Computed values

Compound; Symmetry; Case; experiment; Method; Remark; Calculated E_gap [eV]
ordered Sr0.5Ca0.5La2InN; No. 139; -; -; optB86b-vdW; -; 0.00
MgIrGa; No. 107; (001) in-plane biaxial strain of -1%; -; r²SCAN; -; 0.00
Fe2InPb; No. 44; -; -; HSE; -; 0.00
Cu2AlBSe4; I-4; -; -; r2SCAN+SOC; -; 1.80
Cu2CdSnSeTe3; No. 8; -3% strain applied along the [010] axis; -; HSE; doubtful; 0.65
Zn7S2Se2Te3; No. 160; -; -; r²SCAN; -; 0.82
ZnGa2Te2Se2; No. 5; -; -; HSE; -; 1.73
ordered ZnS0.25Se0.75; No. 156; under 1.5 GPa pressure; -; DD-RSH-CAM; -; 3.15
Sr2Pt2Ga; No. 12; -; -; r²SCAN; -; 0.00
ScCuTe2; P-421m; -; -; TPSS; -; 0.33
ordered In0.2Al0.8Sb; No. 82; -; -; HSE; -; 1.71
ZrSn2S3Se3; P3m1; +0.75% uniaxial strain along [11-20]; -; GW (G₀W₀@r2SCAN); -; 1.41
Ag2Al2SSe3; C2; +3.6% uniaxial strain along [100], other dimensions held; -; HSE12; -; 2.68
VMn2; I4/mmm; -; -; r2SCAN+SOC; -; 0.00
Zn7S3Te4; Imm2; -; -; HSE; -; 1.60
HfMgAl2; No. 123; cell parameters taken from HfZnAl2; -; optB88-vdW; -; 0.00
ordered SrSe0.8Te0.2; No. 71; +2.4% strain applied along the [001] axis; -; GLLB-SC; -; 3.86
α-NSe; -; under 2 GPa pressure; -; r2SCAN+D3(BJ); -; 1.94
Ba2TlSbO6; No. 87; under 4 GPa pressure; -; HSE12s+SOC; -; 2.07
Ti2AlC; No. 166; -; Ti2AlC (MAX phase): band gap 0 eV (metallic, no gap); HSE; -; 0.00
Rb2TlI3; Immm; -0.75% biaxial strain in the (001) plane; -; evGW0@r2SCAN; -; 5.64
MgZn2O3; No. 139; under 4.5 GPa pressure; MgZn2O3 (alloy, P63mc): band gap 3.99 eV (film, optical transmission); evGW@r2SCAN; doubtful: differences from other cells or methods may come from unequal k-meshes, smearings or other settings; 4.67
CaAgInSe3; No. 8; -; -; PBE0; -; 1.93
CaNi2Si; No. 194; -; -; HSE; -; 0.00
Fe2GaV; No. 225; under biaxial strain of -2.25% in the (001) plane, other dimensions fixed; -; HSE; doubtful; 1.03
CaRhZn2; No. 160; -; -; PBEsol+DMFT; -; 0.00
CsGeTeS2; No. 1; cell parameters taken from CsSnTeS2; -; r2SCAN+SOC; -; 1.33
TiSnS4; No. 164; (0001) in-plane biaxial strain of +1.5%; -; HSE06+D3(BJ); -; 1.22
ordered CdSn0.5Si0.5Bi2; No. 121; -; -; HSE; -; 0.00
Ba2CrSbSO5; No. 107; -; -; OFR2; -; 0.00
YCoC2; No. 38; -; -; N12-SX; -; 0.00
C3H12GaN; No. 160; -; -; r²SCAN; -; 6.04